{"formula": "K2IBr", "sg": "P4/mmm", "xc": "PET-OMat-S (machine-learned potential)", "elastic constant C44 [GPa]": 4.33, "Poisson's ratio (Hill average)": 0.268, "longitudinal speed of sound in a polycrystal [km/s]": 2.679, "transverse speed of sound in a polycrystal [km/s]": 1.509, "elastic Debye temperature [K]": 143.3}
{"formula": "Rh", "sg": "Fm-3m", "xc": "PBE", "elastic constant C44 [GPa]": 186.4, "Poisson's ratio (Hill average)": 0.251, "longitudinal speed of sound in a polycrystal [km/s]": 6.173, "transverse speed of sound in a polycrystal [km/s]": 3.560, "elastic Debye temperature [K]": 488.6, "observed": "C44 = 184 GPa (fcc, 300 K), Poisson's ratio = 0.27, longitudinal speed of sound = 6190 m/s, transverse speed of sound = 3470 m/s, Debye temperature = 480 K (compiled low-temperature limit)"}
{"formula": "simple cubic Bi", "sg": "Pm-3m", "xc": "PBEsol", "elastic constant C44 [GPa]": 4.64, "Poisson's ratio (Hill average)": 0.351, "observed": "Bi (R-3m): Poisson's ratio = 0.33 (293 K, isotropic solid)"}
{"formula": "PdFe", "sg": "P-3m1", "xc": "EAM (force field)", "elastic constant C44 [GPa]": 38.13, "Poisson's ratio (Hill average)": 0.356, "longitudinal speed of sound in a polycrystal [km/s]": 4.582, "transverse speed of sound in a polycrystal [km/s]": 2.166, "elastic Debye temperature [K]": 305.3}
{"formula": "Y6ScAlN8", "sg": "R-3m", "xc": "PET-OMAD-S (machine-learned potential)", "elastic constant C44 [GPa]": 117.8, "Poisson's ratio (Hill average)": 0.241, "longitudinal speed of sound in a polycrystal [km/s]": 7.502, "transverse speed of sound in a polycrystal [km/s]": 4.382, "elastic Debye temperature [K]": 613.3}
{"formula": "SnPt2S6", "sg": "P-31m", "xc": "SevenNet-l3i5+D3(BJ) (machine-learned potential)", "elastic constant C44 [GPa]": 10.89, "Poisson's ratio (Hill average)": 0.289}
{"formula": "YInO3", "sg": "R3c", "xc": "MACE-MPA-0 (machine-learned potential)", "elastic constant C44 [GPa]": 59.18, "Poisson's ratio (Hill average)": 0.325, "longitudinal speed of sound in a polycrystal [km/s]": 6.120, "transverse speed of sound in a polycrystal [km/s]": 3.114, "elastic Debye temperature [K]": 429.9}
{"formula": "Ir3Pt", "sg": "Pm-3m", "case": "with the lattice vectors of Ni3Pt", "xc": "PBEsol", "elastic constant C44 [GPa]": 495.8, "Poisson's ratio (Hill average)": 0.310, "longitudinal speed of sound in a polycrystal [km/s]": 7.184, "transverse speed of sound in a polycrystal [km/s]": 3.772, "elastic Debye temperature [K]": 553.6}